Computed values

PBEsol+D3 run on BiSbSTe2 in #160, atomically thin sheet, 2-layer (remark: doubtful) finished: electron affinity = 5.52 eV
HSE06@PBE run on zincblende cadmium monosulfide in #216, (110) surface, 6.2 Å thick film finished: electron affinity = 3.85 eV [observed: CdS (P63mc): electron affinity 4.8 eV (single crystal, photoemission)]
r2SCAN run on SnGeSi in #44, (100) surface, 8.2 Å slab, dangling bonds saturated with H finished: electron affinity = 3.47 eV
PBE run on yttrium sesquioxide in #167, (0001) surface, 15.2 Å thick film finished: electron affinity = 1.23 eV [observed: Y2O3 (Ia-3): electron affinity 1.84 eV]
PBEsol run on alpha-cristobalite silicon(IV) oxide in #92, (100) surface, 7.5 Å thick film finished: electron affinity = 2.47 eV [observed: SiO2 (amorphous): electron affinity 0.9 eV (300 K, approximate)]
LDA run on Ga3P2As in #119, (100) surface, 5.8 Å thick film finished: electron affinity = 5.26 eV
HSEsol run on ordered Sc0.5In0.5N in #166, (11-20) surface, 9.9 Å thick film finished: electron affinity = 3.63 eV
r²SCAN+rVV10 run on NiPtO4 in #10, atomically thin sheet, 2-layer finished: electron affinity = 7.06 eV
rev-vdW-DF2 run on boron monophosphide in #187, atomically thin sheet, 2-layer (remark: doubtful) finished: electron affinity = 4.56 eV
LDA run on HfZrO4 in P21/m, (010) surface, 7.2 Å film finished: electron affinity = 2.81 eV
PBE run on Ga2NAs in #160, (11-20) surface, 7.3 Å thick film finished: electron affinity = 4.42 eV
HSE06@PBE run on ordered GaTe0.5Se0.5 in #156, atomically thin sheet, 2-layer (remark: doubtful) finished: electron affinity = 3.60 eV
HSE06@PBE run on magnesium ditantalate in #136, (001) surface, 18.4 Å thick film finished: electron affinity = 4.06 eV
HSE06@PBE run on ordered Ge0.5Si0.5O2 in #65, (100) surface, 9.1 Å thick film finished: electron affinity = 4.72 eV
WC run on In2AlN3, (100) film, about 10 Å thick (on the ordered crystal's own axes), with Sc for the outermost In finished: electron affinity = 1.48 eV
RPBE run on LiBC5 in #38, (010) surface, 11.5 Å thick film finished: electron affinity = 4.84 eV
PBE run on CdAs2O6 in P-31m, (11-20) surface, 7.3 Å film finished: electron affinity = 6.06 eV
r2SCAN run on wurtzite aluminum monophosphide in #186, (10-10) surface, 10.0 Å thick film finished: electron affinity = 3.82 eV
rev-vdW-DF2 run on NaCl-type potassium hydride, (110) surface, 4.0 Å thick film finished: electron affinity = 1.40 eV
r2SCAN run on ZnGa2S4 in I-42m, (101) surface, 18.6 Å film finished: electron affinity = 4.18 eV
PBE+D3(BJ) run on Bi3SbTe6 in #6, atomically thin sheet, 1-layer-thick film finished: electron affinity = 4.29 eV
LDA run on fluorite cadmium difluoride, (110) surface, 9.4 Å thick film finished: electron affinity = 4.74 eV [observed: CdF2 (fluorite, Fm-3m): electron affinity 4 eV (single crystal, photoemission yield)]
r²SCAN+rVV10 run on ordered Mg0.2Hg0.8Te in #119, (100) surface, 6.9 Å thick film finished: electron affinity = 4.07 eV
PBEsol run on zirconium(IV) oxide, (100) thin film, t ≈ 8 Å, outermost O atoms replaced with Se finished: electron affinity = 4.60 eV
PBEsol run on wurtzite zinc telluride in #186, (10-10) surface, 3.7 Å thick film finished: electron affinity = 3.15 eV [observed: ZnTe (F-43m): electron affinity 3.5 eV (300 K)]
PBEsol run on CsLi2Cl3 in #63, (110) surface, 21.9 Å thick film finished: electron affinity = 1.63 eV
PBE run on cadmoselite (cadmium(II) selenide), (10-10) surface, 3.7 Å thick film finished: electron affinity = 3.81 eV [observed: CdSe (wurtzite, P63mc): electron affinity 4.95 eV (300 K)]
HSE06@PBE run on fergusonite YNbO4 in C2/c, (110) surface, 4.8 Å film finished: electron affinity = 1.60 eV
LDA run on SnGeS2 in Pmc21, sheet, 1 layer (remark: doubtful) finished: electron affinity = 3.88 eV
HSE06@PBE run on LiO4I in #88, atomically thin sheet, 4-layer finished: electron affinity = 6.02 eV
PBEsol run on ordered K0.4Na0.6Cl in #139, (100) surface, 8.4 Å thick film finished: electron affinity = 1.69 eV
PBE run on CuPt-ordered In0.5Ga0.5Sb, (11-20) surface, 11.4 Å thick film finished: electron affinity = 4.06 eV